At the MS2 level, IrAlS (Pmn2_1, No. 31) shows a direction-averaged hole mass mh (harmonic mean) of 0.441 mₑ.
At the DD-r2SCANH level, orthorhombic InVO4 ((100) biaxial strain, ε∥ = +1.5%, ε⊥ = 0) shows a calculated smallest valence-to-conduction band gap at the same k-point of 5.879 eV.
According to HSE06 hybrid DFT, SnHg2ZnTe4 (P-4m2, No. 115) (remark: without LO-TO splitting) has a maximum zone-center phonon frequency (no LO-TO splitting) of 170 1/cm.
According to r2SCAN+SOC, CaYAg2Ga4 (Amm2) has a DOS within ~0.2 eV of EF of 0.289 states/eV per atom.
At the r2SCAN+D3(BJ) level, AsN (Cm, No. 8) shows a cell volume per atom of 23.3 Å3/atom.
At the MACE-MPA-0 (machine-learned potential) level, Sn2Ge3S2Se3 (R3m, No. 160) (remark: doubtful: the cell is unstable against strain in DFT) shows an arithmetic mean of the Voigt and Reuss shear moduli of 12.74 GPa, a modulus of elasticity (Hill average) of 33.23 GPa, a second-order elastic constant C11 of 71.05 GPa, a second-order elastic constant C12 of 23.80 GPa, a second-order elastic constant C13 of 24.04 GPa and a second-order elastic constant C33 of 22.37 GPa.
According to PET-OMat-S (machine-learned potential), Sr2FeO2F2 (I4/mmm, No. 139) ([110] axis strained uniaxially by -2.4%) (remark: without LO-TO splitting) has a maximum zone-center phonon frequency (no LO-TO splitting) of 521 1/cm.
At the r2SCAN meta-GGA level, HgCd4S2Se3 (R3m, No. 160) shows a direction-averaged hole mass mh (harmonic mean) of 0.204 mₑ.
According to DFT-LDA, YInSb2S8 (C2/m, No. 12) has a calculated energy band gap of 0.00 eV.
According to r2SCAN meta-GGA, Na3AuS2 (R-3c, No. 167) has a cell volume per atom of 23.1 Å3/atom. Experiment gives it a volume of 23.31 Å³/atom (diffraction).
At the HSE06 hybrid DFT level, Cd4SeTe3 (I-42m, No. 121) shows a calculated smallest valence-to-conduction band gap at the same k-point of 1.438 eV.
According to PET-MAD-S 1.6 (machine-learned potential), MgPtTe (F-43m, No. 216) has a cell volume per atom of 21.6 Å3/atom.